Calculated properties

RbKNa$_{2}$S$_{2}$ [P4mm] by MS0 → mean atomic volume 26.7 Å³/atom
Ta$_{8}$AlGaGe$_{2}$ [P422], -1.2% (001) biaxial strain by HISS+SOC → calculated E$_{gap}$ 0.00 eV
AuCd-type MoIr by HSEsol → average DOS within approximately ±0.2 eV of the Fermi level 0.544 states/eV per atom, ⟨v$_{F}$⟩ 6.389 10⁵ m/s
8H-ZnS [P6$_{3}$mc] by PET-OMat-S (machine-learned potential) → mean atomic volume 20.2 Å³/atom [lab value: volume 19.71 Å³/atom (8-layer polytype, diffraction)]
WReS3Te [P3m1] by optB88-vdW → mean atomic volume 19.9 Å³/atom
BaSrMgMoO$_{6}$ [F$\bar{4}$3m] by HSE06 → formation energy from the elements -2.66 eV atom⁻¹
Zr$_{5}$ScC$_{3}$ [Cm] by PBEsol → mean atomic volume 16.8 Å³/atom
Sc$_{2}$Ru$_{3}$In [Cmmm] by r²SCAN → calculated density 8.621 g/cm³, mean nearest-neighbour (NN) spacing 2.754 Å, cell length a 4.447 Å, unit cell dimension b 13.52 Å, c 3.254 Å, avg. NN distance at the In site (8 neighbors) 2.776 Å
Fr$_{2}$LuAgBr$_{6}$ [Fm$\bar{3}$m] by r²SCAN → mean high-frequency relative permittivity 3.435, n$_{∞}$ (orientational average) 1.853, optical birefringence (extraordinary minus ordinary) 0.000
KLiTa$_{2}$O$_{6}$ [Pmm2] by LDA (remark: doubtful: it includes the strain energy of another functional's geometry) → formation energy from the elements -3.03 eV atom⁻¹
C$_{2}$H$_{3}$CuClN [P2$_{1}$/m] by rVV10 (remark: without LO-TO splitting) → highest optical phonon frequency at Γ 3030 cm⁻¹
AgAu$_{2}$Cu$_{5}$ [Cmmm] by PET-MAD-S 1.6 (machine-learned potential) → formation energy from the elements 0.00 eV atom⁻¹